GGA-PBEsol gives a sheet of SnGeHf2O6 a mean electron effective mass of 1.23 m_e.
r2SCAN meta-GGA predicts that Ni3Pd (Fm-3m) has a net magnetic moment of 0.60 μB/atom. In the lab, Ni0.75Pd0.25 (alloy, Fm-3m) shows a saturation moment per atom of 0.59 μB.
GGA-PBEsol gives PdNi6AgIn4 (Pmm2) (+2.25% biaxial strain in the (001) plane, other dimensions held) a density of states within about 0.4 eV of the Fermi level of 0.807 states/eV per atom.
GGA-PBE gives Ru2O3 (C2/c) a volume of 10.6 Å³/atom.
GGA-PBE predicts that TaVN2 (Amm2) (remark: doubtful: it includes the strain energy of another functional's geometry) has a formation energy of -1.11 eV/atom.
GGA-PBE predicts that NaScBi2Sb2 (Amm2) has a longest distance from Bi to its first shell of neighbours of 3.551 Å.
revPBE predicts that Re3Mn3Pt2 (P-6m2) (remark: doubtful) has a density of states within about 0.2 eV of the Fermi level of 0.413 states/eV per atom.
r2SCAN meta-GGA predicts that alpha-HGaO2 has a volume of 8.2 Å³/atom. Measurements on it find a volume of 8.19 Å³/atom (diffraction).
GGA-PBE predicts that LuAl3O6 (R3) (+0.8% uniaxial strain along [1-100]) has a computed band gap of 4.83 eV.
DFT-LDA gives beta-Nb2N (P-31m) (-3.6% biaxial strain in the (0001) plane, other dimensions held) (remark: doubtful: the k-mesh, or the interpolation on it, may be too coarse) a density of states within about 0.2 eV of the Fermi level of 0.341 states/eV per atom.
GGA-PBE predicts that LiBaAs (P-6m2) (-2.4% biaxial strain in the (0001) plane) has a computed smallest direct gap of 0.600 eV.
GGA-PBEsol gives Al4P2AsSb (Pmm2) a formation energy of -0.38 eV/atom.